DFT results

Within DFT-HSE06, K$_{2}$CuAlSb$_{2}$ (Ibam) is found to have a calculated band-gap energy of 0.43 eV.

Within DFT-HSE06, PbW$_{2}$O$_{7}$ (Fmm2) is found to have a calculated band-gap energy of 1.31 eV.

Be2HfS4 (P-3m1) was studied in DFT-HSE06, where its calculated band-gap energy equals 1.74 eV.

rhombohedral ThI2F2 (R-3m) was studied in r²SCAN+rVV10, where its calculated band-gap energy equals 2.55 eV.

Within DFT-HSE06, K$_{4}$BaO$_{3}$ (Imm2) is found to have a calculated band-gap energy of 2.75 eV.

Within r²SCANh, BiTh$_{2}$ON (I$\bar{4}$m2) is found to have a calculated band-gap energy of 1.08 eV.

Within an optimally tuned hybrid with spin-orbit coupling, Cs$_{3}$Sb$_{2}$I$_{6}$Cl$_{3}$ (P$\bar{3}$m1) is found to have a calculated band-gap energy of 2.67 eV.

BaCrF6 (C2/m) was studied in r²SCAN+U, where its calculated band-gap energy equals 1.07 eV.

Within DFT-HSE06, Cs2SeF6 (Fm-3m) is found to have a calculated band-gap energy of 5.74 eV.

Sr(OH)F (Cm) was studied in DD-r²SCANH with spin-orbit coupling, where its calculated band-gap energy equals 8.99 eV.

HoScO$_{3}$ (Cm) was studied in DFT-r2SCAN (remark: 4f levels left out), where its calculated band-gap energy equals 4.14 eV. Experimentally, HoScO3 (Pnma) has an optical gap of 5.95 eV (extrapolated as a direct gap, at an unstated temperature, by spectroscopic ellipsometry, on a film).

Within r²SCAN+U, CuMn2F6 (P21/c) is found to have a calculated band-gap energy of 0.95 eV.

Within HSE06+D3, Mg2SeBr2 (R-3m) is found to have a calculated band-gap energy of 4.09 eV.

AuAsTe (P212121) was studied in DFT-HSE06, where its calculated band-gap energy equals 0.89 eV.

Within DFT-HSE06, Tl$_{3}$BiTe$_{3}$ (Cc) is found to have a calculated band-gap energy of 0.58 eV.

Mg$_{3}$TeO$_{6}$ (R$\bar{3}$) was studied in DFT-HSE06, where its calculated band-gap energy equals 5.16 eV.

Within DFT-HSE06, LiFeS$_{2}$ (R3m) is found to have a calculated band-gap energy of 1.88 eV.

Ca2NBr (R-3m) was studied in DFT-HSE06, where its calculated band-gap energy equals 3.52 eV.

Within DFT-r2SCAN, BaCaCoN$_{2}$ (C2/m) is found to have a calculated band-gap energy of 0.39 eV.

LiHB$_{2}$O$_{4}$ (P2$_{1}$) was studied in DFT-r2SCAN, where its calculated band-gap energy equals 7.47 eV.

YIrB (I4$_{1}$md) was studied in DFT-r2SCAN, where its calculated band-gap energy equals 0.00 eV.

LiAcSiO4 (I-4) was studied in DFT-HSE06, where its calculated band-gap energy equals 6.65 eV.

Within DFT-r2SCAN, K3Te7 (C2/m) is found to have a calculated band-gap energy of 0.00 eV.

BeB$_{2}$C$_{2}$ (Cc) was studied in DFT-HSE06, where its calculated band-gap energy equals 2.19 eV.